Computed values

vdW-DF-cx predicts that VGa (space group Cmmm) has a volume of 13.8 Å³ per atom.
r2SCAN+D3(BJ) predicts that GaAl5N5Sb (space group R3) (remark: doubtful: it includes the strain energy of another functional's geometry) has an energy of formation of -0.84 eV per atom.
LDA predicts that RbPBr6 (space group C2/m) has a volume of 30.2 Å³ per atom.
SevenNet-0 (machine-learned potential) predicts that MoCo3 (space group Pmmn) has a volume of 11.6 Å³ per atom. As measured, MoCo3 (P63/mmc) has a volume of 11.69 Å³/atom (diffraction).
r2SCAN predicts that Co3PdGeSi3 (space group R3) has a density of states within about 0.2 eV of the Fermi level of 0.423 states/eV per atom.
optB86b-vdW gives Sc3AsSe3Te3 (space group R3m) a calculated band gap of 0.27 eV.
PBEsol gives MgAgAl4 (space group C2/m) (+2.4% biaxial strain in the (001) plane) a density of states within about 0.2 eV of the Fermi level of 0.369 states/eV per atom, an energy relative to the unstrained cell of 5.286 meV/atom and a mean in-plane stress, positive in tension of 1.512 GPa.
r2SCAN gives Ga3AlN2Sb2 (space group R3m) (remark: without LO-TO splitting) a top optical phonon of 690 cm⁻¹.
PBEsol predicts that Ti4GaPb (space group P-6m2) has a density of states within about 0.2 eV of the Fermi level of 1.045 states/eV per atom, a shear modulus (Hill average) of 59.46 GPa, a Young's modulus (Hill average) of 153.6 GPa, an elastic constant C11 of 211.4 GPa, an elastic constant C12 of 112.9 GPa and an elastic constant C13 of 55.53 GPa.
PET-OMat-S (machine-learned potential) predicts that AgSbS (space group C2/m) has a shear modulus (Hill average) of 14.99 GPa, a Young's modulus (Hill average) of 36.80 GPa, a Poisson's ratio (Hill average) of 0.227, a longitudinal speed of sound in a polycrystal of 2.732 km/s, a transverse speed of sound in a polycrystal of 1.623 km/s and an elastic Debye temperature of 181.9 K.
PET-OMat-S (machine-learned potential) gives AuNi (space group Pm-3m) a volume of 14.2 Å³ per atom.
HSE06 gives Ga2AlP2As (space group I-4m2) (at 4 GPa) a calculated smallest direct gap of 2.347 eV.
r2SCAN+D3(BJ) gives Cu4ZrS4 (space group I-42m) (-0.8% biaxial strain in the (110) plane) an energy relative to the unstrained cell of 1.130 meV/atom and a mean in-plane stress, positive in tension of -1.272 GPa.
HSE06 predicts that HfRuVN3 (space group Imm2) (on the lattice of HfTiVN3) (remark: doubtful: the cell isn't fully relaxed) has a density of states within about 0.2 eV of the Fermi level of 0.157 states/eV per atom, a spin polarisation near the Fermi level of 95.82 % and a largest spin moment on one atom of 1.657 μB.
PBEsol predicts that SrPt2Zn3 (space group P6/mmm) (+2.25% shear strain between [11-20] and [1-100]) (remark: without LO-TO splitting) has a top optical phonon of 226 cm⁻¹.
r2SCAN+D3(BJ)-ATM predicts that KLiSn2Br6 (space group R3) (remark: without LO-TO splitting) has a top optical phonon of 189 cm⁻¹.
PBEsol predicts that TaCoRh (space group C2/m) (-1.5% biaxial strain in the (001) plane) (remark: without LO-TO splitting) has a top optical phonon of 253 cm⁻¹.
rMS-RPBEl predicts that Rh3Sn (space group I4/mmm) (-3% biaxial strain in the (100) plane, other dimensions held) has a density of states within about 0.2 eV of the Fermi level of 1.171 states/eV per atom and a mean Fermi velocity of 2.272 10⁵ m/s.
PBEsol predicts that Al3P2As (space group C222) has a hole mass (harmonic mean over directions) of 0.305 m_e, a shear modulus (Hill average) of 43.61 GPa, a Young's modulus (Hill average) of 111.1 GPa, a Poisson's ratio (Hill average) of 0.274 and a Vickers hardness (empirical estimate) of 6.585 GPa.
PBEsol predicts that Mg2Cd2S3Se (space group Cm) has a mean electron mass of 0.18 electron masses.
PET-OMat-S (machine-learned potential) gives ordered Mg0.25Cd0.75S (space group P-43m) (-0.8% biaxial strain in the (001) plane) a volume of 25.2 Å³ per atom.
r2SCAN gives V3NbRu2 (space group P4/mmm) a density of 8.812 g/cm³, a mean distance to the nearest neighbour of 2.624 Å, a lattice constant a of 3.025 Å, a lattice constant c of 9.220 Å and a mean distance from the Nb site to its 8 nearest neighbours of 2.671 Å.
PBEsol+SOC predicts that Ti3Zn2Al (space group P2/m) has a density of states within about 0.4 eV of the Fermi level of 0.935 states/eV per atom.
r2SCAN gives TaMoVCrC2 (space group P4mm) (-1% uniaxial strain along [110]) a volume of 11.4 Å³ per atom.